Calculated properties

compound, symmetry, case, functional, remark, result, expt.
VAsCl, Amm2, -1.5% biaxial strain in the (100) plane, PBE+D3(BJ), doubtful, maximum site-projected spin moment 0.852 Bohr magnetons, -
PbGe2SeTe2, "P3m1, No. 156", -, HSE06@PBE, -, calculated min. direct gap 0.800 eV, -
Pb5STe4, "I4/mmm, No. 139", at 1.5 GPa, HSEsol, -, calculated band gap 0.7 eV, -
CuAu4, "R-3m, No. 166", -, PET-MAD-S 1.6 (machine-learned potential), -, E_form 0.0 eV atom⁻¹, -
LiBH8O7, "P-1, No. 2", -, PBE+D3(BJ), -, effective mass of electrons 2.36 m_0, -
Zr4Pt3NiGe4, R3m, -, GGA-PBEsol, -, mh* (harmonic average over directions) 0.507 m_0, -
W5TaN6, "P3m1, No. 156", -, MACE-MPA-0 (machine-learned potential), -, bulk modulus B0 184 GPa, -
Zr3TiN4, P4/mmm, "+1.5% biaxial strain in the (001) plane, other dimensions held", LDA, -, "density of electronic states g(E) within roughly 0.2 eV on either side of the Fermi level 0.389 states/eV per atom; strain energy 10.88 meV atom⁻¹; average in-plane normal stress (+ tensile, − compressive) 9.968 GPa", -
SbZn3, "Pm-3m, No. 221", -, PET-OMAD-S (machine-learned potential), -, Hill-averaged shear modulus GH 3.21 GPa; E_VRH 9.52 GPa; elastic modulus C11 96.96 GPa; elastic modulus C12 78.63 GPa; elastic modulus C44 1.30 GPa; ν_VRH 0.481, -
SnGe2SiO8, C2, -1.5% biaxial strain in the (100) plane, GGA-PBEsol, -, V/N 15 Å^3/atom, -
GaInO3, "R3c, No. 161", -, r²SCAN, -, E_form -1.9 eV atom⁻¹, -
HfAl2SnO6, "R3, No. 146", -, GGA-PBEsol, -, V/N 11 Å^3/atom, -
ZnGeN2 (zinc germanium dinitride), "P21/c, No. 14", -, r²SCAN, -, calculated band gap 1.9 eV, ZnGeN2 (Pna21): band gap 3.2 eV
Sn2Cd2C3, "R3m, No. 160", -, GGA-PBEsol, -, cell parameter a 3.691 Å; cell parameter along the c axis 29.50 Å; ρ_calc 7.130 g/cm3; mean nearest-neighbour (NN) spacing 2.215 Å, -
FeMgRbF6, "Imma, No. 74", -, PBE+U, -, cell parameter a 7.286 Å; cell parameter along the b axis 7.456 Å; cell parameter along the c axis 10.45 Å, -
NbReB, Fmmm, -, GGA-PBE, -, density of electronic states g(E) within roughly 0.2 eV on either side of the Fermi level 0.675 states/eV per atom, -
NiCoPI, "P3m1, No. 156", -, GGA-PBEsol, -, density of electronic states g(E) within roughly 0.2 eV on either side of the Fermi level 0.734 states/eV per atom; mean Fermi velocity ⟨vF⟩ 2.964 10⁵ m/s, -
Hg3Cd2MgSe6, "P3m1, No. 156", -, r²SCAN, -, ρ_calc 6.360 g/cm3; mean nearest-neighbour (NN) spacing 2.645 Å; cell parameter a 4.343 Å; cell parameter along the c axis 21.18 Å; mean bond length between the Se site and its 4 nearest neighbours 2.656 Å, -
In4SiO8, C2/m, -, MACE-MPA-0 (machine-learned potential), -, V/N 14 Å^3/atom, -
orthorhombic strontium zirconium oxide, "Pnma, No. 62", uniaxial [010] strain of +1.5%, MS2, -, calculated band gap 4.1 eV, -
Ga2TeSe, R3m, -2.4% biaxial strain in the (0001) plane, rev-vdW-DF2, -, lowest q = 0 optical phonon frequency ν_opt (minus sign if imaginary) 50.45 cm-1, -
YInAl2O6, R32, -, GGA-PBE, -, mh* (harmonic average over directions) 0.741 m_0, -
WO2Cl2, Pmc21, "-3% uniaxial strain along [100], other dimensions held", PBE0@PBE, -, calculated band gap 3.9 eV, unstrained WO2Cl2 (Cc): band gap 2.8 eV (UV-vis diffuse reflectance)
NiCo3Fe4, "Im-3m, No. 229", "uniaxial ε_[111] = +2%, ε⊥ = 0", GGA-PBE, -, mean nearest-neighbour (NN) spacing 2.467 Å; shortest Fe nearest-neighbour distance 2.467 Å; distance from iron to the furthest atom in its first coordination sphere 2.510 Å, -
YGaN2, P3m1, -, PBEsol+SOC, doubtful, mh* (harmonic average over directions) 4.239 m_0, -
AlInSb2, "P3m1, No. 156", -, GGA-PBEsol, -, elastic modulus C13 24.81 GPa; elastic modulus C33 98.25 GPa; elastic modulus C44 19.18 GPa; ν_VRH 0.285; Vickers hardness HV from an empirical formula 3.623 GPa; longitudinal acoustic velocity (polycrystalline average) 3.984 km s⁻¹, -
CuO, Fm-3m, -, LDA, -, density of electronic states g(E) within roughly 0.2 eV on either side of the Fermi level 0.678 states/eV per atom; mean Fermi velocity ⟨vF⟩ 4.926 10⁵ m/s, -
Ti3ZrSi4, "Pm, No. 6", -, PET-OMAD-S (machine-learned potential), -, Hill-averaged shear modulus GH 94.29 GPa; E_VRH 231.8 GPa; ν_VRH 0.229; longitudinal acoustic velocity (polycrystalline average) 7.537 km s⁻¹; isotropic aggregate VS 4.467 km s⁻¹; Debye temperature ΘD from the average sound velocity 594.0 K, -
cassiterite (stannic oxide), -, -, HSE, -, calculated min. direct gap 2.267 eV, "band gap 3.6 eV (300 K, optical)"
hexagonal boron nitride, -, -, LDA, -, calculated band gap 3.4 eV, band gap 6.0 eV (hexagonal)
CSi3, "R3m, No. 160", -1.2% (0001) biaxial strain, MACE-MPA-0 (machine-learned potential), -, "strain energy 1.245 meV atom⁻¹; average in-plane normal stress (+ tensile, − compressive) -1.072 GPa", -
AlGa3N3P, "P3m1, No. 156", -, GGA-PBEsol, -, E_form -0.6 eV atom⁻¹, -